First-principles data

monoclinic Ag2CO3 (at 8 GPa) was studied in r2SCAN meta-GGA (remark: without LO-TO splitting), where its top zone-centre optical mode equals 1565 1/cm.
Within r2SCAN meta-GGA, V2B3 (#63) (ε_[100] = +1%, uniaxial) (remark: without LO-TO splitting) is found to have a top zone-centre optical mode of 936 1/cm.
Fe7Pd2 (#162) was studied in DFT (PBEsol), where its total magnetic moment per atom equals 2.14 μ_B/atom.
Within r2SCAN+rVV10, 2H-MoTe2 (ε_[11-20] = -1%, uniaxial) is found to have a lowest optical phonon frequency at Γ (imaginary shown as negative) of 23.54 1/cm, a mean κ_lat (T = 300 K) of 18.69 W m⁻¹ K⁻¹, a basal-plane (⊥ c) lattice thermal conductivity at room temperature of 26.86 W m⁻¹ K⁻¹ and an isotopically pure lattice thermal conductivity κ_pure at room temperature, averaged over x, y and z of 20.00 W m⁻¹ K⁻¹. In experiments on unstrained MoTe2 (P63/mmc), the thermal conductivity is 19 W/(m K) (single crystal, in the basal plane, 300 K, beam-offset TDTR).
Ga2InP3 (#119) ((001) in-plane biaxial strain of +1.5%) was studied in r2SCAN meta-GGA, where its out-of-plane strain ε⊥ for the (001) orientation equals -1.421 %.
Within optB88-vdW, In2CdSe2Te2 (#5) is found to have a heat of formation of -0.45 eV per atom.
K2MgCdAs2 (P-4m2) was studied in PBEsol+D3(BJ), where its average volume per atom equals 25.0 Å3/atom.
Within r2SCAN meta-GGA, GaIn2ScN4 (#12) ((010) in-plane biaxial strain of +3%) is found to have a strain energy Es of 24.74 meV/atom and an average in-plane stress (tensile positive) of 10.84 GPa.
Within HSE06 hybrid DFT, ScZrY2P2 (#71) ((001) in-plane biaxial strain of +0.8%) (remark: without LO-TO splitting) is found to have a top zone-centre optical mode of 263 1/cm.
Ni3PdCo2As3 (#38) was studied in PET-OMat-S (machine-learned potential), where its heat of formation equals -0.21 eV per atom.
LaGdON (#10) was studied in HSE06 hybrid DFT, where its average volume per atom equals 16.2 Å3/atom.
VTiN (#129) was studied in HISS, where its DOS within ~0.2 eV of EF equals 0.268 states/eV per atom.
double perovskite TaScBa2O6 (#225) was studied in DFT (PBEsol), where its average volume per atom equals 13.8 Å3/atom.
Cd2Cs2BrCl5 (#8) was studied in r2SCAN+rVV10, where its average volume per atom equals 29.1 Å3/atom.
Within mBEEF, φ-In2Ag (#140) is found to have an average volume per atom of 22.2 Å3/atom. As measured, In2Ag (I4/mcm) has a volume of 22.17 Å³/atom (diffraction).
SrBa3 (#123) was studied in r2SCAN meta-GGA, where its electrical resistivity at 300 K equals 46.1 uOhm cm.